At the r2SCAN level, La₃Au₃AsP₂H₃ (R3) shows an average electron effective mass of 0.22 m_0.

At the LDA level, Pb2Hg2SSe3 (Cm) (remark: doubtful: it includes the strain energy of another functional's geometry) shows an E_f of -0.42 eV per atom.

Experimentally, unstrained SiC (P3m1) has a volume of 10.33 Å³/atom (diffraction). At the r2SCAN level, 36H-SiC (P3m1) (+1% biaxial strain in the (0001) plane) shows a V/N of 10.5 Å^3/atom.

According to optB88-vdW, C₈H₆N₂O₂Te₄ (P1̄) has a calculated bandgap of 0.00 eV.

According to rMS-RPBEl, HfZrSn₂Se₈ (P1̄) (remark: doubtful: the average over energy may be far from the value at the Fermi level itself, and can even change the other way) has a DOS within ~0.4 eV of EF of 0.276 states/eV per atom.

According to SevenNet-l3i5 (machine-learned potential), dicobalt carbide (Pnnm) (-1.6% uniaxial deformation along [001]) has a strain energy of 1.289 meV/atom and a tension-positive uniaxial stress of -2.729 GPa.

At the LDA level, WMo₅N₃ (P3m1) ((0001) biaxial strain, ε = +3%) shows a calculated bandgap of 0.00 eV.

According to HSE06, Cs₃KAg₂P₂ (Pm) has a V/N of 34.2 Å^3/atom.

At the r²SCAN+rVV10 level, Mo4S2Te3Se3 (Pm) shows a VRH shear modulus G of 34.11 GPa, an E_Hill of 82.70 GPa and a Poisson's ratio (Hill) of 0.212.

At the HSE06+D3 level, tetrafluoromethane (Cmc2₁) (under 1 GPa pressure) shows an a-axis lattice constant of 7.215 Å, a cell length b of 7.612 Å, a unit-cell parameter c of 4.501 Å, a mass per unit volume of 2.365 g cm⁻³, an average nearest-neighbour interatomic distance of 1.324 Å and a shortest bond length from C to its first coordination sphere of 1.322 Å.

At the revM11 level, C₈O₄Se₂ (Pnnm) (under 2 GPa pressure) shows a calculated bandgap of 6.95 eV.

As measured, unstrained CaSnO3 (R-3) has a band gap of 4.4 eV (powder, optical absorption). According to HSE06, ilmenite-type calcium tin oxide (strained +1.5% in shear between [0001] and [11̄00]) has a calculated bandgap of 4.81 eV.